{"compound": "orthorhombic BiNbO₄ (bismuth niobate)", "space_group": "Cmmm", "method": "DFT (r2SCAN)", "directional harmonic mean hole mass ⟨1/m_h*⟩⁻¹ [m_e]": 0.358}
{"compound": "NaCl-type cadmium selenide", "method": "DFT-PBEsol", "V/N [Å³/atom]": 22, "lab value": "CdSe (P63mc): volume 28.05 Å³/atom (diffraction)"}
{"compound": "rhombohedral bismuth aluminum oxide BiAlO₃", "space_group": "R3m", "system": "+3% biaxial strain parallel to (0001), zero out-of-plane strain", "method": "DFT (r2SCAN)", "electron effective mass [m_e]": 0.35}
{"compound": "Ca2TiSnO6", "space_group": "P4/mmm", "method": "PW91", "remark": "doubtful", "electron effective mass [m_e]": 0.67}
{"compound": "trigonal magnesium mercury zinc oxide MgHgZnO₃", "space_group": "P3m1", "method": "DFT (r2SCAN)", "Hill-averaged shear modulus G_H [GPa]": 24.96, "VRH Young's modulus [GPa]": 69.92, "C11 [GPa]": 149.8, "C12 [GPa]": 95.96, "C13 [GPa]": 85.46, "C33 [GPa]": 240.1}
{"compound": "monoclinic lanthanum yttrium niobium oxide LaYNb₂O₈", "space_group": "C2", "method": "MS2", "remark": "doubtful: it includes the strain energy of another functional's geometry", "ΔE_f [eV per atom]": -3.2}
{"compound": "orthorhombic Te (tellurium)", "space_group": "Cmmm", "method": "DFT (LDA)", "bulk modulus B [GPa]": 59, "lab value": "Te (P3121): bulk modulus 23 GPa (measurement temperature between 1 and 300 K)"}
{"compound": "Fe2Co3Pd3", "space_group": "P4mm", "method": "PET-OMat-S (machine-learned potential)", "ΔE_f [eV per atom]": 0.0}
{"compound": "Sc4In3YN8", "space_group": "Pm", "method": "MACE-MPA-0 (machine-learned potential)", "V/N [Å³/atom]": 13}
{"compound": "monoclinic magnesium zinc selenide MgZn₇Se₈", "space_group": "Pm", "method": "SevenNet-l3i5 (machine-learned potential)", "bulk modulus B [GPa]": 54}
{"compound": "orthorhombic hafnium tantalum germanide HfTa₂Ge₆", "space_group": "C222", "system": "(100) biaxial strain, ε = -2%", "method": "PET-MAD-S 1.6 (machine-learned potential)", "strain energy [meV per atom]": 15.35, "average in-plane normal stress (+ tensile, − compressive) [GPa]": -7.806}
{"compound": "NaTa3O8", "space_group": "Pmmn", "method": "PW91", "remark": "doubtful: it includes the strain energy of another functional's geometry", "ΔE_f [eV per atom]": -2.8}
{"compound": "monoclinic V₂NbCN₂", "space_group": "Pm", "method": "MACE-MPA-0 (machine-learned potential)", "Hill-averaged shear modulus G_H [GPa]": 77.56, "VRH Young's modulus [GPa]": 212.3}
{"compound": "SrSn3O4", "space_group": "Cm", "method": "rev-vdW-DF2", "ΔE_f [eV per atom]": -1.7}
{"compound": "tetragonal Mn-Pd-Ni compound Mn₂Pd₃Ni₃", "space_group": "P-4m2", "method": "DFT-PBE", "a [Å]": 3.751, "lattice parameter c [Å]": 7.568, "crystallographic density D_x [g/cm^3]": 9.440, "mean nearest-neighbour (NN) spacing [Å]": 2.616}
{"compound": "AlN", "space_group": "P-6m2", "method": "DFT (r2SCAN)", "computed bandgap energy [eV]": 0.7, "lab value": "AlN (wurtzite, P63mc): band gap 6.0 eV (300 K)"}
{"compound": "cubic Ti-Ag-Al compound TiAgAl₂", "space_group": "Fm-3m", "method": "EAM (force field)", "V/N [Å³/atom]": 18}
{"compound": "tetragonal MgFe₂O₄ (magnesium ferrite)", "space_group": "I4₁/amd", "system": "uniaxial strain ε = -2.4% along [100]", "method": "WC", "total magnetic moment per atom [μ_B/atom]": 0.0, "lab value": "unstrained MgFe2O4 (spinel, Fd-3m): saturation moment per atom 0.157 μB (extrapolated to 0 K)"}
{"compound": "In3NAs2", "space_group": "I-4m2", "method": "PET-OMat-S (machine-learned potential)", "bulk modulus B [GPa]": 62}
{"compound": "cubic Ni-Pt compound NiPt", "space_group": "Pm-3m", "method": "revPBE", "remark": "doubtful: it includes the strain energy of another functional's geometry", "energy per atom referenced to the CuPt-type structure [meV per atom]": 56.02}
{"compound": "Ta", "space_group": "Im-3m", "method": "DFT (r2SCAN)", "DOS within ~0.2 eV of E_F [states/eV per atom]": 1.307, "Fermi-surface average of v_F [10⁵ m/s]": 5.958}
{"compound": "orthorhombic tungsten molybdenum sulfide W₃MoS₈", "space_group": "Imm2", "system": "uniaxial strain ε = +2% along [100]", "method": "PBE+D3(BJ)", "a [Å]": 3.216, "cell parameter along the b axis [Å]": 24.16, "lattice parameter c [Å]": 5.437, "crystallographic density D_x [g/cm^3]": 7.107, "mean nearest-neighbour (NN) spacing [Å]": 2.400, "shortest W nearest-neighbour distance [Å]": 2.394}
{"compound": "tetragonal hafnium titanium nitride HfTiN₂", "space_group": "P4/nmm", "method": "DFT-PBEsol", "DOS within ~0.2 eV of E_F [states/eV per atom]": 0.394}
{"compound": "chalcopyrite copper indium diselenide", "system": "(001) biaxial strain, ε = -1.5%", "method": "DFT-PBEsol", "V/N [Å³/atom]": 24, "lab value": "unstrained CuInSe2 (I-42d): volume 24.26 Å³/atom (diffraction)"}
{"compound": "CsCl-type LaZn", "space_group": "Pm-3m", "system": "-3% biaxial strain parallel to (111), zero out-of-plane strain", "method": "PET-OMAD-S (machine-learned potential)", "remark": "without LO-TO splitting", "top zone-centre optical mode [cm^-1]": 142}
{"compound": "MnNi2Si", "space_group": "Pm-3m", "method": "PET-OMat-S (machine-learned potential)", "remark": "not the ground state", "V/N [Å³/atom]": 12}
{"compound": "cubic magnesium titanium tin oxide Mg₄TiSnO₈", "space_group": "F-43m", "system": "shear strain of +3% between the [110] and [001] directions", "method": "hybrid DFT (HSE06)", "computed bandgap energy [eV]": 4.7}
{"compound": "tetragonal zirconium titanium oxide ZrTi₃O₈", "space_group": "P-4m2", "method": "DFT-PBEsol", "crystallographic density D_x [g/cm^3]": 4.174, "mean nearest-neighbour (NN) spacing [Å]": 1.962, "a [Å]": 3.828, "lattice parameter c [Å]": 9.849, "mean bond length between the Zr site and its 6 nearest neighbours [Å]": 2.069}
{"compound": "LiCoNbO4", "space_group": "P4322", "method": "optB88-vdW", "remark": "doubtful: it includes the strain energy of another functional's geometry", "ΔE_f [eV per atom]": -2.2}
{"compound": "orthorhombic MoO₃ (molybdic oxide)", "space_group": "Pna2₁", "method": "HSE06@PBE", "computed bandgap energy [eV]": 3.2, "lab value": "MoO3 (Pnma): band gap 2.8 eV (powder, diffuse reflectance)"}
{"compound": "monoclinic Hf₃CN₂", "space_group": "P2₁/m", "method": "PET-OMAD-S (machine-learned potential)", "ΔE_f [eV per atom]": -1.7}
{"compound": "hexagonal scandium thallium sulfide ScTlS₂", "space_group": "P6₃/mmc", "method": "DFT (LDA)", "remark": "doubtful", "electron effective mass [m_e]": 0.84}